Calculations on GaIn$_{2}$N$_{3}$ (No. 156) with DFT-PBE (remark: doubtful) yield a shear modulus (Hill average) of 60.23 GPa, a Young's modulus (Hill average) of 156.9 GPa, an elastic constant C11 of 212.2 GPa, an elastic constant C12 of 95.86 GPa, an elastic constant C13 of 79.74 GPa and an elastic constant C33 of 256.4 GPa.

Calculations on cubic cesium lead bromide (No. 221) with revPBE+D3(BJ) yield a shear modulus (Hill average) of 9.61 GPa, a Young's modulus (Hill average) of 24.87 GPa, an elastic constant C11 of 48.96 GPa, an elastic constant C12 of 5.65 GPa and an elastic constant C44 of 5.18 GPa. As measured, it has a C44 of 2.45 GPa (at 420 K, by inelastic neutron scattering, on a single crystal). As measured, CsPbBr3 (Pnma) has a Young's modulus of 15.8 GPa.

Calculations on MoSiC$_{2}$ (No. 160) with PET-MAD-S 1.6 (machine-learned potential) yield a shear modulus (Hill average) of 108.5 GPa, a Young's modulus (Hill average) of 278.3 GPa, an elastic constant C11 of 387.8 GPa, an elastic constant C12 of 127.0 GPa, an elastic constant C13 of 115.0 GPa and an elastic constant C33 of 435.1 GPa.

Calculations on hexagonal potassium antimonide with DFT (LDA) yield a shear modulus (Hill average) of 7.64 GPa, a Young's modulus (Hill average) of 19.43 GPa, an elastic constant C11 of 27.93 GPa, an elastic constant C12 of 12.25 GPa and an elastic constant C13 of 4.07 GPa.

With PET-MAD-S 1.6 (machine-learned potential), we obtain for Pb$_{3}$Si$_{5}$Ge$_{8}$ (No. 25) a shear modulus (Hill average) of 32.35 GPa, a Young's modulus (Hill average) of 82.53 GPa, a Poisson's ratio (Hill average) of 0.276, a longitudinal speed of sound in a polycrystal of 4.327 km/s, a transverse speed of sound in a polycrystal of 2.409 km/s and an elastic Debye temperature of 273.1 K.

With MACE-MPA-0 (machine-learned potential), we obtain for YAlO3 (R32) a shear modulus (Hill average) of 51.21 GPa, a Young's modulus (Hill average) of 139.9 GPa, an elastic constant C11 of 241.0 GPa, an elastic constant C12 of 179.5 GPa, an elastic constant C13 of 115.2 GPa and an elastic constant C33 of 263.9 GPa.

With PET-OMat-S (machine-learned potential), we obtain for SrMnPb$_{2}$ (No. 139) (remark: not the ground state) a shear modulus (Hill average) of 12.92 GPa, a Young's modulus (Hill average) of 33.47 GPa, an elastic constant C11 of 53.87 GPa, an elastic constant C12 of 21.90 GPa, an elastic constant C13 of 18.85 GPa and an elastic constant C33 of 30.27 GPa.

Calculations on gray As (R-3m) with DFT (LDA) yield a shear modulus (Hill average) of 46.85 GPa, a Young's modulus (Hill average) of 112.8 GPa and a Poisson's ratio (Hill average) of 0.204. Measurements on it find a Young's modulus of 39 GPa.

Calculations on ordered Ta$_{0.75}$Nb$_{0.25}$C (No. 221) with MACE-MPA-0 (machine-learned potential) yield a shear modulus (Hill average) of 208.0 GPa, a Young's modulus (Hill average) of 526.6 GPa, an elastic constant C11 of 733.4 GPa, an elastic constant C12 of 195.3 GPa, an elastic constant C44 of 175.0 GPa and a Poisson's ratio (Hill average) of 0.266.

With PET-OMAD-S (machine-learned potential), we obtain for antifluorite magnesium germanide a shear modulus (Hill average) of 35.31 GPa, a Young's modulus (Hill average) of 85.27 GPa, an elastic constant C11 of 95.57 GPa, an elastic constant C12 of 25.05 GPa, an elastic constant C44 of 35.35 GPa and a Poisson's ratio (Hill average) of 0.207. In experiments on it, the shear modulus is 46.9 GPa (single crystal, isotropic average of measured single-crystal elastic constants), the C11 is 118 GPa (single crystal, 298 K, adiabatic), the C12 is 23 GPa (sound velocities) and the C44 is 46.5 GPa (sound velocities).

Calculations on calcium hexaboride (CaB$_{6}$) (No. 221) with DFT-PBEsol yield a shear modulus (Hill average) of 84.16 GPa, a Young's modulus (Hill average) of 213.4 GPa, an elastic constant C11 of 440.4 GPa, an elastic constant C12 of 9.61 GPa, an elastic constant C44 of 39.40 GPa and a Poisson's ratio (Hill average) of 0.268. As measured, it has a Young's modulus of 451.11 GPa (293 K).

Calculations on TiSi3C4 (P3m1) with MACE-MPA-0 (machine-learned potential) yield a shear modulus (Hill average) of 102.6 GPa, a Young's modulus (Hill average) of 261.0 GPa, an elastic constant C11 of 360.1 GPa, an elastic constant C12 of 132.3 GPa, an elastic constant C13 of 97.18 GPa and an elastic constant C33 of 345.4 GPa.

With PET-MAD-S 1.6 (machine-learned potential), we obtain for In$_{4}$Ga$_{2}$N$_{3}$As$_{3}$ (No. 8) a shear modulus (Hill average) of 38.81 GPa, a Young's modulus (Hill average) of 101.9 GPa, a Poisson's ratio (Hill average) of 0.313, a Vickers hardness (empirical estimate) of 5.861 GPa, a longitudinal speed of sound in a polycrystal of 4.819 km/s and a transverse speed of sound in a polycrystal of 2.515 km/s.

With GFN1-xTB (tight binding), we obtain for Sn3GeSi (R3m) a shear modulus (Hill average) of 18.72 GPa, a Young's modulus (Hill average) of 51.14 GPa, an elastic constant C11 of 92.22 GPa, an elastic constant C12 of 59.26 GPa, an elastic constant C13 of 43.47 GPa and an elastic constant C33 of 97.05 GPa.

Calculations on InAuSb2 (P3m1) with PET-MAD-S 1.6 (machine-learned potential) yield a shear modulus (Hill average) of 6.69 GPa, a Young's modulus (Hill average) of 19.21 GPa, an elastic constant C11 of 57.54 GPa, an elastic constant C12 of 43.68 GPa, an elastic constant C13 of 47.59 GPa and an elastic constant C33 of 67.17 GPa.

With PET-OMat-S (machine-learned potential), we obtain for Rb$_{2}$TaCl$_{6}$ (No. 225) a shear modulus (Hill average) of 5.54 GPa, a Young's modulus (Hill average) of 14.40 GPa, an elastic constant C11 of 16.70 GPa, an elastic constant C12 of 9.66 GPa, an elastic constant C44 of 7.51 GPa and a Poisson's ratio (Hill average) of 0.300.

With SevenNet-0 (machine-learned potential), we obtain for Zn2SnGeO6 (R3) a shear modulus (Hill average) of 29.49 GPa, a Young's modulus (Hill average) of 82.87 GPa, an elastic constant C11 of 273.7 GPa, an elastic constant C12 of 140.6 GPa, an elastic constant C13 of 83.32 GPa and an elastic constant C33 of 191.4 GPa.

With CHGNet 0.3.0 (machine-learned potential), we obtain for Tl$_{2}$SnF$_{6}$ (No. 164) a shear modulus (Hill average) of 7.54 GPa, a Young's modulus (Hill average) of 20.11 GPa, an elastic constant C11 of 32.25 GPa, an elastic constant C12 of 16.92 GPa, an elastic constant C13 of 14.05 GPa and an elastic constant C33 of 27.70 GPa.

Calculations on cubic strontium titanate (No. 221) with PET-OMAD-S+D3(BJ) (machine-learned potential) yield a shear modulus (Hill average) of 119.7 GPa, a Young's modulus (Hill average) of 295.3 GPa, an elastic constant C11 of 355.8 GPa, an elastic constant C12 of 99.72 GPa and an elastic constant C44 of 114.4 GPa. Experiment gives it a shear modulus of 115 GPa, a Young's modulus of 285 GPa, a C11 of 319 GPa (cubic perovskite, 298 K), a C12 of 100.64 GPa (cubic, single crystal, 298 K) and a C44 of 127 GPa (cubic).

With rigid-ion Morse (force field), we obtain for fluorite-type tin dioxide a shear modulus (Hill average) of 99.45 GPa, a Young's modulus (Hill average) of 261.1 GPa, an elastic constant C11 of 616.2 GPa, an elastic constant C12 of 40.72 GPa and an elastic constant C44 of 39.40 GPa. Experiment gives SnO2 (P42/mnm) a shear modulus of 101.7 GPa and a Young's modulus of 236 GPa (298 K).

Calculations on ordered RuGe$_{0.75}$Si$_{0.25}$ (No. 146) with PET-MAD-S 1.6 (machine-learned potential) yield a shear modulus (Hill average) of 68.08 GPa, a Young's modulus (Hill average) of 178.2 GPa, an elastic constant C11 of 263.3 GPa, an elastic constant C12 of 109.3 GPa, an elastic constant C13 of 90.57 GPa and an elastic constant C33 of 287.1 GPa.

With MACE-MPA-0 (machine-learned potential), we obtain for CaMn$_{2}$PAs (No. 107) (remark: doubtful: it relaxed to a cell whose proportions differ from the given one's by over 8%) a shear modulus (Hill average) of 32.06 GPa, a Young's modulus (Hill average) of 82.25 GPa, an elastic constant C11 of 144.6 GPa, an elastic constant C12 of 57.32 GPa, an elastic constant C13 of 51.69 GPa and an elastic constant C33 of 52.52 GPa.

With MACE-MPA-0+D3(BJ) (machine-learned potential), we obtain for CdTe$_{2}$ (No. 205) a shear modulus (Hill average) of 14.06 GPa, a Young's modulus (Hill average) of 37.95 GPa, an elastic constant C11 of 63.48 GPa, an elastic constant C12 of 31.26 GPa, an elastic constant C44 of 12.84 GPa and a Poisson's ratio (Hill average) of 0.349.

Calculations on GaAlAsSb (No. 25) with DFT-PBEsol yield a shear modulus (Hill average) of 33.72 GPa and a Young's modulus (Hill average) of 84.92 GPa.